Computed values

According to r2SCAN, NiZn7Pt (space group Fmm2) (using the PtZn7Ag cell parameters) has a Debye temperature ΘD from the average sound velocity of 233.4 K.

At the PBEsol level, orthorhombic BaSi2 (biaxially strained by +2.4% in the (100) plane) shows a direction-averaged hole mass mh (harmonic mean) of 0.483 m₀, an elastic strain energy of 6.620 meV/atom and a direction-averaged in-plane stress σip (positive for tension) of 1.549 GPa.

According to HSE06, TiVCSi (space group P-3m1) (-2.4% uniaxial strain along [0001], other dimensions held) has a calculated energy band gap of 0.00 eV.

According to HSE06, HgCu2SiSTe3 (space group Cm) has a calculated Eg (direct) of 0.978 eV and a direction-averaged hole mass mh (harmonic mean) of 0.253 m₀.

At the BLYP+D3(BJ) level, Cd3Hg2Te5 (space group R3m) shows a V/N of 35.1 Å³/atom.

According to MACE-MPA-0 (machine-learned potential), Pt2Rh3Co3 (space group Pmm2) (remark: without LO-TO splitting) has a highest Γ-point phonon frequency of 229 1/cm.

At the RS-DDH level, wurtzite-derived Mg2PN3 ([001] axis strained uniaxially by -0.75%) shows a calculated energy band gap of 5.77 eV. As measured, unstrained Mg2PN3 (Cmc21) has a band gap of 5.0 eV (powder, diffuse reflectance).

According to TM, Ag4SnBi (space group F-43m) has a density of states within about 0.2 eV of the Fermi energy of 0.370 states/eV per atom.